Computed values

θ-TaN(11-20), d<sub>slab</sub> = 10.2 Å | r²SCAN | N(E) within ~0.2 eV of E<sub>F</sub>: 0.407 states/eV per atom
Sn<sub>2</sub>Ge<sub>2</sub>SeTe<sub>3</sub>(010) (space group #8), d<sub>slab</sub> = 8.6 Å | RPBE | electron affinity χ: 3.66 eV
IrPtSi<sub>2</sub>(100) (space group #31), d<sub>slab</sub> = 7.1 Å | PET-OMat-S (machine-learned potential) | specific surface energy: 1.76 J m⁻²
Cs<sub>4</sub>Sb<sub>3</sub>AsP<sub>2</sub> (space group #8) | PET-OMat-S (machine-learned potential) | aggregate shear-wave velocity V<sub>S</sub>: 1.105 km/s | Debye temperature Θ<sub>D</sub> from the average sound velocity: 102.5 K
InGa2P3 (space group Imm2), (010) surface, 17.7 Å film | HSE06@PBE | computed smallest valence-to-conduction band gap at the same k-point: 2.163 eV
ZnCdC<sub>2</sub>O<sub>6</sub> (space group #148) | DFT-LDA | computed widest band gap in the vicinity of the Fermi level: 3.278 eV | computed HOMO-LUMO energy gap ΔE<sub>HL</sub>: 3.278 eV
1T-SnSe<sub>2</sub> (space group #164), two-dimensional crystal, layer number N = 1 | rev-vdW-DF2 | electron affinity χ: 5.46 eV [observed: SnSe2 (P-3m1): electron affinity = 5.18 eV (n-type)]
BN (space group P-6m2), sheet, 4 layers | DFT-LDA | computed band-gap energy: 4.16 eV [observed: BN (P-6m2): optical gap = 6.1 eV (film, 1 layer, 10 K, deep-UV reflectance and photoluminescence)]
Sr2MgWO6 (space group I4/m), (100) surface, 5.5 Å film | HSE06@PBE | computed band-gap energy: 4.61 eV [observed: bulk Sr2MgWO6 (I4/m): optical gap = 3.6 eV (at room temperature, from the onset of optical absorption)]
Hf<sub>2</sub>ZrTiO<sub>8</sub> (space group #82) | GGA-PBEsol (remark: doubtful: the cell and its end members may not have kept one structure) | mixing energy relative to HfZrO<sub>4</sub> and HfTiO<sub>4</sub> in the I41/a structure: 3.828 meV/atom
BiSbSeTe<sub>2</sub> (space group #10), two-dimensional crystal, layer number N = 1 | PBEsol+D3(BJ) | valence band maximum below the vacuum level: 5.18 eV
GeO<sub>2</sub>(001) (space group #141), d<sub>slab</sub> = 11.4 Å | GGA-PBEsol | work function Φ: 6.66 eV [observed: GeO2 (rutile, P42/mnm): work function = 5.5 eV]
TiSi, (010)-oriented film, ~8 Å thick, outermost Ti replaced by Hf | GGA-PBE | work function Φ: 3.53 eV
diamond cubic Si(001), 10.9 Å layer with hydrogen surface passivation | WC | computed smallest valence-to-conduction band gap at the same k-point: 1.115 eV [observed: bulk Si (Fd-3m): smallest direct gap = 3.45 eV (low temperature)]
TiPtSe<sub>4</sub> (space group #164), Rh replacing Pt, 1-in-6 replacement | PET-MAD-S 1.6 (machine-learned potential) (remark: doubtful: it includes the strain energy of another functional's geometry) | substitution energy E<sub>sub</sub>: -0.10 eV
NiSi2 (space group Fm-3m), (111) surface, 6.2 Å film | SevenNet-l3i5 (machine-learned potential) | specific surface energy: 1.13 J m⁻²
Hf5TiN6 (space group P-3m1), C substituting for N (site 2 of 3), 16.7% C | RPBE | N(E) within ~0.4 eV of E<sub>F</sub>: 0.311 states/eV per atom
K<sub>2</sub>SnGeSb<sub>2</sub> (space group #156), Bi replacing Sn (site 1 of 2), 1-in-8 replacement | r²SCAN | cell parameter a: 4.302 angstrom | lattice constant c: 26.07 angstrom | avg. dopant–NN distance (3 neighbors): 2.948 angstrom | relative change in volume per atom: 0.868 %
Al2GaBAs4 (space group P-42m) | HSE06@PBE | computed band-gap energy: 1.18 eV
cubic BAs(110) (space group #216), d<sub>slab</sub> = 8.5 Å | GGA-PBE | computed band-gap energy: 0.47 eV [observed: BAs (cubic, F-43m): band gap = 2.1 eV (single crystal, (110) face, approximate, interior of cleaved surface, p-type, possible tip-induced band bending, scanning tunnelling spectroscopy)]
ScZnGaO<sub>4</sub> (space group #160), neutral vacancy on the O sublattice (next to 3 Sc and 1 Zn), 28-atom supercell, referenced to the pure elements | MACE-MPA-0 (machine-learned potential) | energy of formation: 5.47 eV
Ge<sub>3</sub>C(11-20) (space group #156), d<sub>slab</sub> = 3.6 Å | optB88-vdW (remark: doubtful: it includes the strain energy of another functional's geometry) | specific surface energy: 0.48 J m⁻²
GaVGe<sub>2</sub>(11-20) (space group #156), d<sub>slab</sub> = 4.1 Å | GGA-PBEsol | work function Φ: 4.45 eV
Cd<sub>2</sub>SbPS<sub>6</sub> (space group #8), two-dimensional crystal, 2 layers thick | PBEsol+D3(BJ) (remark: doubtful) | electron affinity χ: 4.78 eV
MgHgO<sub>2</sub> (space group #156) | GGA-PBEsol | ΔH<sub>f</sub>: -1.42 eV atom⁻¹
HfTaSe<sub>4</sub> (space group #10), two-dimensional crystal, layer number N = 1 | GGA-PBEsol | work function Φ: 4.88 eV
RbKAl<sub>2</sub>F<sub>8</sub> (space group #65) | PBE0@PBE | computed widest band gap in the vicinity of the Fermi level: 10.20 eV | computed HOMO-LUMO energy gap ΔE<sub>HL</sub>: 10.20 eV
NiBr2, Te substituting for Br in a sheet, 1 in 24 | HSE (remark: doubtful) | electron affinity χ: 5.65 eV
WMoSTe3 (space group P3m1), P substituting for S, 1 in 4 | DFT-LDA (remark: doubtful: it includes the strain energy of another functional's geometry) | substitution energy E<sub>sub</sub>: 1.35 eV
Hf<sub>2</sub>Pd (space group #139) | GGA-PBE (remark: doubtful: it includes the strain energy of another functional's geometry) | ΔH<sub>f</sub>: -0.51 eV atom⁻¹
MgGePb2N4 (space group I-4), Ag substituting for Ge, 1 in 4 | r2SCAN+D3(BJ) | N(E) within ~0.4 eV of E<sub>F</sub>: 0.243 states/eV per atom
PdNi<sub>3</sub>Si<sub>4</sub> (space group #6), Cu replacing Ni (site 3 of 3), 1-in-12 replacement | r²SCAN | N(E) within ~0.4 eV of E<sub>F</sub>: 0.269 states/eV per atom